3R-InSe, ultrathin sheet, number of layers: 3 by PBE+D3(BJ) → average nearest-neighbor distance ⟨dNN⟩ 2.659 angstrom, out-of-plane distance between the outermost atoms 21.96 angstrom, average layer-to-layer distance 8.295 angstrom
FeTi2S4 (iron titanium sulfide) [C2/m, #12], (001) face, 10.1 Å thick by PBEsol (remark: doubtful) → average nearest-neighbor distance ⟨dNN⟩ 2.265 angstrom, slab thickness d between the centres of the outermost atoms 9.526 angstrom, shortest interatomic contact 2.212 angstrom
Ga4GeS8 [C2/m, #12] by HSE06@PBE → calculated largest energy gap near the Fermi level 1.543 eV, calculated occupied-unoccupied gap 1.543 eV
SnS2 (tin sulfide) [Fd-3m, #227], (001) face, 10.4 Å thick by PBE → ionisation energy 6.0 eV [experiment: SnS2 (2H polytype, hexagonal layered, P-3m1): ionisation energy 6.44 eV (single crystal, (001) face, 300 K, XPS valence band and secondary electron cut-off)]